PBEsol run on cadmium beryllium zinc sulfide CdBeZn₂S₄ (P3m1), applied [11̄00]–[0001] shear of +2.25% finished: total (electronic + ionic) dielectric constant = 8.9
PET-OMat-S+D3(BJ) (machine-learned potential) run on cesium indium gallium selenide Cs₂InGaSe₄ (C2) finished: Γ-point frequency of the computational cell's topmost phonon branch = 255.2 cm^-1, E_mix (ref. CsGaSe₂ and CsInSe₂, both C2/c) = 4.780 meV per atom
PBEsol run on Mg₂TiGa intermetallic (P4/mmm) finished: lowest optical-branch frequency at the BZ center (negative for an imaginary mode) = 163.1 cm^-1, phonon-induced electrical resistivity parallel to the basal plane at 300 K = 16.98 micro-ohm cm, e-ph resistivity at 300 K (I ∥ c) = 21.33 micro-ohm cm, electron-phonon coupling strength λ = 0.180, electronic mean free path at T = 300 K = 9.330 nm
PBEsol+SOC run on dimanganese arsenide (Mn₂As) (P4/nmm) finished: net magnetization = 1.97 μB/atom
HSE12s run on CaNiAgSi2 (I-4m2) finished: computed energy gap = 0.00 eV
PBEsol+DMFT run on Zr2TiCo6Ge3 (Immm) finished: maximum long-time d-shell magnetic moment in the paramagnetic phase = 0.525 Bohr magnetons, instantaneous d-shell moment (maximum over sites) = 1.567 Bohr magnetons, quasiparticle mass enhancement 1/Z = 1.966
HSE06 run on yttrium aluminum nitride YAlN₂ (P3m1), (101̄0)-plane biaxial strain: -1% finished: computed minimum direct energy gap = 3.587 eV
r2SCAN+rVV10 run on spinel cadmium indate (Fd3̄m), (111)-plane biaxial strain: -1.2% finished: V/N = 13.6 A^3/atom [experiment: unstrained CdIn2O4 (Fd-3m): volume 13.75 Å³/atom (diffraction)]
r2SCAN-L run on Zr₃RuPd₂Al₃ intermetallic (P6̄2m) (remark: doubtful: it includes the strain energy of another functional's geometry) finished: ΔE_f = -0.69 eV/atom
EAM (force field) run on Ti₂Co intermetallic (I4/mmm) finished: V/N = 15.4 A^3/atom [experiment: Ti2Co (Fd-3m): volume 12.70 Å³/atom (diffraction)]
HSE06 run on Ta₃Cu₂ intermetallic (I4/mmm) finished: V/N = 15.7 A^3/atom
GW (G0W0 from r2SCAN) run on Be2TeO (Cmmm) finished: median photon energy of the optical transitions = 7.276 eV
r2SCAN run on potassium gallium tin sulfide KGaSnS₄ (I4̄), (001)-plane biaxial strain: -1.5% finished: relative change in the (001) interplanar spacing = 1.805 %
WC run on TiTa2N (P4/nmm) (remark: doubtful: it includes the strain energy of another functional's geometry) finished: ΔE_f = -0.99 eV/atom
PET-MAD-S 1.6+D3(BJ) (machine-learned potential) run on LiYBr4 (C2/m) finished: V/N = 29.2 A^3/atom
HISS run on gold indium tin antimonide Au₂InSn₂Sb (P4̄m2) finished: computed energy gap = 0.00 eV
r2SCAN run on cobalt silicide Co₃Si (P6₃/mmc), (101̄0)-plane biaxial strain: +2% (remark: without LO-TO splitting) finished: top zone-centre optical mode = 358 cm^-1
OFR2 run on alpha-tantalum hemicarbide, applied [112̄0]–[11̄00] shear of +1.2% finished: computed energy gap = 0.00 eV [experiment: unstrained Ta2C (P-3m1): band gap 0 eV (a metal, no gap)]
r2SCAN run on HfAg₂ intermetallic (P6/mmm) finished: V/N = 18.3 A^3/atom
PBEsol run on half-Heusler NbIrGe (F-43m) (remark: without LO-TO splitting) finished: top zone-centre optical mode = 222 cm^-1
EV93 run on B2AsSb (P-4m2), -1.5% uniaxial strain along [001] finished: computed minimum direct energy gap = 0.984 eV
PET-OMAD-S (machine-learned potential) run on Al₃As₂Sb (I4̄m2), under an applied pressure of 2 GPa finished: Tr(κ_L)/3 at 300 K = 29.63 W/mK, κ_ph(300 K) perpendicular to the c axis = 33.32 W/mK, orientation-averaged phonon thermal conductivity at 300 K for isotopically pure material = 29.95 W/mK
MACE-MPA-0 (machine-learned potential) run on CaLaRhCo (Amm2) (remark: doubtful: it relaxed to a cell whose proportions differ from the given one's by over 8%) finished: ΔE_f = -0.28 eV/atom
HSE06 run on ordered Cs₀.₂₅K₀.₇₅H (I4/mmm), (001) in-plane biaxial strain of +2.4%, no out-of-plane cell relaxation finished: computed minimum direct energy gap = 3.616 eV
r2SCAN+D3(BJ)-ATM+SOC run on strontium gallium scandium sulfide SrGaScS₄ (P4/nbm) finished: effective mass of electrons = 0.35 m_0
PET-OMAD-S (machine-learned potential) run on Sc₂Se₂Te (Immm) finished: ΔE_f = -1.53 eV/atom
rev-vdW-DF2 run on K5H3F2 (C2/m) (remark: doubtful) finished: direction-averaged hole mass m_h (harmonic mean) = 1.797 m_0
r2SCAN run on ScSeCl (F4̄3m) finished: V/N = 22.7 A^3/atom
PBEsol+SOC run on Co₆CuRuAl₄ intermetallic (I4mm) (remark: doubtful: the cell and its end members may not have kept one structure) finished: E_mix (ref. Co₃CuAl₂ and Co₃RuAl₂, both P4mm) = 16.79 meV per atom
HSE06 run on TiSnTaS6 (P3m1) finished: computed energy gap = 0.00 eV
optB88-vdW run on GaBNP (P3m1), (0001) in-plane biaxial strain of -3.6%, no out-of-plane cell relaxation finished: direction-averaged hole mass m_h (harmonic mean) = 0.408 m_0
HSE06 run on titanium molybdenum nitride TiMoN₂ (Pmmn) finished: computed energy gap = 0.00 eV